Computed values

PBE gives a 2D slab of BiVTe3 (on the lattice of BiSbTe3) (remark: doubtful: the gap is so narrow that the bands may be crossed or inverted) a computed bandgap of 0.1 eV.
HSE06 predicts that a 2D slab of PbCdBr4 (+1% biaxial strain in its plane) has a computed smallest valence-to-conduction band gap at the same k-point of 4.580 eV.
r2SCAN gives Ba3B2V3O12 (space group P-62m, no. 189) a largest local magnetic moment (spin contribution) of 1.120 μ_B.
PBEsol predicts that Ge11Si (space group Cm) (+1% biaxial strain in the (010) plane) has a distance from Si to its farthest first-shell neighbor of 2.436 Å and a lattice strain Δd/d0 of the (010) planes of -0.430 %.
rev-vdW-DF2 predicts that WMo2S4Se2 (space group P3m1) (+2.25% uniaxial strain along [1-100], other dimensions held) has a conduction-band effective mass of 0.63 m₀.
PBE predicts that TiNiAl (space group P3m1, no. 156) has a ρ of 5.152 g/cm3, an average distance from each atom to its closest neighbor of 2.566 Å, a lattice constant a of 2.789 Å, a lattice parameter c of 6.390 Å and an average of the 12 shortest interatomic distances from the Ni site of 2.684 Å.
PBE gives Fe3Co2Ni (space group Cmmm, no. 65) (-0.75% biaxial strain in the (010) plane) a distance from Co to its farthest first-shell neighbor of 2.982 Å and a lattice strain Δd/d0 of the (010) planes of 0.680 %.
SevenNet-l3i5 (machine-learned potential) predicts that Y2Sc3N5 (space group R-3m) has a modulus of rigidity (Hill average) of 118.5 GPa, a Young's modulus E in the Hill approximation of 290.2 GPa, an elastic constant C11 of 332.7 GPa, an elastic constant C12 of 99.17 GPa, an elastic constant C13 of 91.95 GPa and an elastic constant C33 of 346.0 GPa.
PBEsol predicts that MgCdZnO3 (space group P3m1, no. 156) (+0.5% biaxial strain in the (0001) plane) has a lattice strain Δd/d0 of the (0001) planes of -0.549 %.
PBE+D3(BJ) gives Na2Zn2CSe (space group P4mm, no. 99) a harmonic mean of the directional hole effective masses of 1.028 m₀.
rigid-ion Morse (force field) gives BaFe2TiO6 (space group R3, no. 146) (+1% uniaxial strain along [0001]) a ΔE vs. the undeformed cell of 0.823 meV/atom and a uniaxial stress (tension positive) of 2.212 GPa.
PET-MAD-S 1.6+D3(BJ) (machine-learned potential) gives Ge2SiN4 (space group Cc, no. 9) (-1% uniaxial strain along [010]) a mean atomic volume of 11 Å³/atom.
PBEsol gives Hg2SSe (space group P3m1, no. 156) (on the lattice of Cd2SSe) an average distance from each atom to its closest neighbor of 2.554 Å and an average of the 4 shortest interatomic distances from the Hg site of 2.583 Å.
PBEsol predicts that MnCo (space group P-6m2) (on the lattice of TiCo) has a magnetic moment of 2.3 μB/atom.
PBEsol predicts that Sn3S5Se (space group P3m1, no. 156) has a harmonic mean of the directional hole effective masses of 0.544 m₀.
Experiment gives unstrained GeO2 (hexagonal, quartz type, P3121) a band gap of 6.6 eV. PBE0@PBE predicts that alpha-quartz GeO2 (+1.5% biaxial strain in the (11-20) plane, other dimensions held) has a computed bandgap of 5.8 eV.
Experiment gives Se (P3121) at ambient pressure a volume of 27.26 Å³/atom (diffraction). PBE+D3(BJ) gives Se (space group P3121) (at 1.5 GPa) a mean atomic volume of 23 Å³/atom.
PBEsol gives HfTiN2 (space group P4/mmm, no. 123) (remark: doubtful: it includes the strain energy of another functional's geometry) a heat of formation of -2.0 eV per atom.
rev-vdW-DF2 gives Mo4S5SeTe2 (space group Cm, no. 8) a computed bandgap of 0.6 eV.
PBE+D3 gives BaCaMg4Bi4 (space group P2/m, no. 10) a mean atomic volume of 32 Å³/atom.
PBEsol gives Ni2PAs (space group P-6m2) a min. optical phonon freq. at Γ (imag. as negative) of 111.3 cm⁻¹.
PET-OMat-S (machine-learned potential) gives In5Al3N8 (space group C2/m, no. 12) a mean atomic volume of 11 Å³/atom.
AM05 gives SiO2 (space group C2/c, no. 15) (-1.6% biaxial strain in the (010) plane) (remark: doubtful) a harmonic mean of the directional hole effective masses of 2.323 m₀.
PBEsol predicts that Sn3SSeTe (space group P3m1) (on the lattice of Pb3SSeTe) has an elastic constant C11 of 66.54 GPa, an elastic constant C12 of 18.45 GPa, an elastic constant C13 of 15.98 GPa, an elastic constant C33 of 28.38 GPa and an elastic constant C44 of -33.35 GPa.